Simulation summary

When Ga2TeS in R-3m is calculated with PBEsol, the atomic volume is 21 Å³/atom. Experimentally, CuO (C2/c) has a volume of 10.13 Å³/atom (diffraction). When CuO in Cmce is calculated with r2SCAN+rVV10, the atomic volume is 10 Å³/atom. When niobium tin telluride (NbSnTe4) in P3m1 (biaxially strained by +0.75% in the (0001) plane) is calculated with rVV10, the atomic volume is 31 Å³/atom. When zirconium tungsten carbide (ZrWC2) in Pmm2 is calculated with r2SCAN, the atomic volume is 12 Å³/atom. When Ge2InSbTe5 in P3m1 (uniaxial [1-100] strain of -1.6%) is calculated with rev-vdW-DF2, the atomic volume is 31 Å³/atom. Experimentally, unstrained InP (F-43m) has a volume of 25.27 Å³/atom (diffraction). When zinc-blende indium phosphide (biaxially strained by -1.5% in the (001) plane) is calculated with RPBE, the atomic volume is 27 Å³/atom. In experiments on unstrained LiNbO3 (R3c), the volume is 10.62 Å³/atom (300 K, diffraction). We ran PET-OMat-S (machine-learned potential) on lithium niobate (LiNbO3) in P2_1/c (uniaxial [010] strain of +1%) and found that its atomic volume is 13 Å³/atom. When GaN (P63mc) at ambient pressure is measured, the volume is 11.52 Å³/atom (diffraction). We ran optB88-vdW on zinc-blende GaN in F-43m (at 3 GPa) and found that its atomic volume is 12 Å³/atom. We ran MACE-MPA-0 (machine-learned potential) on SnPb5C4Ge2 in P3m1 (P = 2 GPa) and found that its atomic volume is 21 Å³/atom. When tungsten rhenium oxide (WReO6) in P4/mmm (P = 3 GPa) is calculated with PBEsol, the atomic volume is 13 Å³/atom. We ran SevenNet-l3i5 (machine-learned potential) on the Ni-Pd compound Ni3Pd in Pmmn and found that its atomic volume is 12 Å³/atom. When Pb2ZrTiO6 in Fm-3m is calculated with vdW-DF, the atomic volume is 14 Å³/atom. We ran PBE+U on cesium manganese zinc fluoride (Cs3Mn2ZnF9) in P6_3/mmc and found that its atomic volume is 17 Å³/atom. When zirconium vanadium sulfide (ZrVS4) in Pc (antiferromagnetic order between adjacent (001) planes) is calculated with PBEsol, the atomic volume is 17 Å³/atom. When PbZnSSe in P4/mmm (P = 4 GPa) is calculated with r2SCAN, the atomic volume is 22 Å³/atom. When the Ru-Co-Al compound RuCoAl2 in Fm-3m is calculated with PET-OMat-S (machine-learned potential), the atomic volume is 13 Å³/atom. Experimentally, unstrained Rh6B2Sn5 (P-62m) has a volume of 15.92 Å³/atom (diffraction). We ran PBEsol on Rh6B2Sn5 in P-62m (uniaxial [11-20] strain of +1.6%) and found that its atomic volume is 16 Å³/atom. When In2GaAlS6 in P-6m2 is calculated with PBE+D3, the atomic volume is 21 Å³/atom. We ran PET-OMat-S (machine-learned potential) on TiSi5N8 in I-4 and found that its atomic volume is 10 Å³/atom. We ran rev-vdW-DF2 on Ni2GeSi in Pmc21 (-2.4% biaxial strain in the (001) plane) and found that its atomic volume is 13 Å³/atom. We ran PBE on ZrSiC2 in P3m1 (biaxially strained by +2% in the (0001) plane) and found that its atomic volume is 14 Å³/atom. We ran PET-OMat-S (machine-learned potential) on KSbO2S in P4mm and found that its atomic volume is 20 Å³/atom. Experimentally, Re (P63/mmc) at ambient pressure has a volume of 14.71 Å³/atom (diffraction). When hcp rhenium (P = 15 GPa) is calculated with LDA, the atomic volume is 14 Å³/atom. When the Pt-Co-Ni compound PtCoNi6 in R-3m is calculated with PET-OMat-S (machine-learned potential), the atomic volume is 12 Å³/atom.